First-principles data

According to r2SCAN+SOC, C16 Zr₂Ni has a volume of 18.3 Å³ per atom. In the lab, Zr2Ni (I4/mcm) shows a volume of 18.32 Å³/atom (diffraction).

According to PET-MAD-S 1.6 (machine-learned potential), HfTaPdSb3 (I212121) has a volume of 21.2 Å³ per atom.

According to DFT (PBEsol), wurtz-kesterite copper zinc silicon sulfide (-1% strain applied along the [100] axis) has a volume of 17.5 Å³ per atom. In experiments on unstrained Cu2ZnSiS4 (Pmn21), the volume is 18.26 Å³/atom (296 K, diffraction).

At the r2SCAN+rVV10 level, VMoS₂Se₂ (P6̄m2) shows a volume of 19.1 Å³ per atom.

According to DFT (PBEsol), CdZn3S4 (Amm2) (+0.8% biaxial strain in the (001) plane) has a volume of 20.6 Å³ per atom.

At the HSEsol level, Nb₂MoAl (P4₂/mmc) shows a volume of 16.1 Å³ per atom.

According to MACE-MPA-0 (machine-learned potential), LaGa (P2₁/m) has a volume of 27.9 Å³ per atom.

At the DFT (PBEsol) level, TaCu₂In (Fm3̄m) (biaxially strained by +3% in the (110) plane) shows a volume of 15.5 Å³ per atom.

According to optB88-vdW, strontium titanate (R3c) has a volume of 12.1 Å³ per atom. In the lab, SrTiO3 (Pm-3m) shows a volume of 11.91 Å³/atom (diffraction).

According to hybrid DFT (HSE06), Hf₂ZrNbN₄ (Pmmm) has a volume of 11.4 Å³ per atom.

According to rev-vdW-DF2, YbCo₂Ge₂ (I4/mmm) has a volume of 15.8 Å³ per atom.

According to DFT (PBEsol), MgSnPBi (I212121) has a volume of 29.9 Å³ per atom.

According to SevenNet-0 (machine-learned potential), LaSc₂AlN₄ (Pmmm) has a volume of 12.4 Å³ per atom.

According to DFT (PBEsol), LiYS2 (R-3m) has a volume of 19.6 Å³ per atom.

According to WC, Ba₂AgAs (R3m) has a volume of 37.6 Å³ per atom.

According to PET-OMAD-S (machine-learned potential), YScAlN3 (P3m1) has a volume of 11.2 Å³ per atom.

According to r2SCAN+D3(BJ), ZnPS₃ (R3̄) has a volume of 19.6 Å³ per atom.

At the SCAN level, chalcopyrite CdGeAs2 (I-42d) shows a volume of 25.2 Å³ per atom.

At the rVV10 level, LaMnSi (P4/nmm) shows a volume of 20.9 Å³ per atom.

At the BEEF-vdW level, Rb₂Na₂TiSe₄ (C222) shows a volume of 35.7 Å³ per atom.

At the hybrid DFT (HSE06) level, ordered Sn₀.₅Ge₀.₁Si₀.₄ (Imm2) shows a volume of 27.3 Å³ per atom.

According to DFT (r2SCAN), Na₃ClF₂ (P3̄m1) has a volume of 15.2 Å³ per atom.

At the AM05 level, wurtzite cadmium sulfide (P6₃mc) (+1% strain applied along the [0001] axis) shows a volume of 25.2 Å³ per atom. As measured, unstrained CdS (P63mc) has a volume of 25.12 Å³/atom (diffraction).

According to DFT (r2SCAN), CaPt₂SiGe (I4mm) has a volume of 18.2 Å³ per atom.